First-principles data

Calculations on BaCuSe2 (P4/nmm, no. 129) with MACE-MPA-0 (machine-learned potential) yield a formation energy from the elements of -1.1 eV/atom. With DFT-HSE06, we obtain for Cl replacing S (Cl_S) in AgInGeS4 (I-4, no. 82) (1 in 20) a cell length a of 5.948 Å, a c-axis lattice parameter of 10.07 Å, a ⟨d_NN⟩ (dopant site, 3-fold coordination) of 2.741 Å and a relative change in volume per atom of 1.013 %. Calculations on the (11-20) surface of CsHgBiF6 (P312) (12.5 Å film) with r2SCAN+D4 yield a VBM depth below vacuum of 6.9 eV. With vdW-DF-C09, we obtain for a neutral Cu vacancy defect (Vac_Cu) in PtCuTe4 (P2/m, no. 10) (48-atom cell) a density of states within about 0.4 eV of the Fermi energy of 0.497 states/eV per atom. Calculations on a (010) slab of Li2BrI (Cm, no. 8) (4.3 Å film) with DFT-PBEsol yield an electron affinity (EA) of 2.1 eV. With DFT-r2SCAN, we obtain for P replacing C (P_C) (site 4 of 4) in Ta5V2C7 (R-3m, no. 166) (4.76% P) a density of states within about 0.4 eV of the Fermi energy of 0.368 states/eV per atom. Calculations on a neutral Ru vacancy in Ba3LaRu2O9 (P63/mmc) (30-atom cell, from the pure elements) with DFT-PBEsol yield an E_form of 6.2 eV. Experimentally, undoped MgSiAs2 (I-42d) has a band gap of 1.83 eV. With DFT-HSE06, we obtain for Te replacing Mg (Te_Mg) in chalcopyrite magnesium silicon arsenide (1 in 10) a calculated widest gap in the density of states around E_F of 1.400 eV and a calculated energy of the lowest unoccupied state relative to the highest occupied state of 1.400 eV.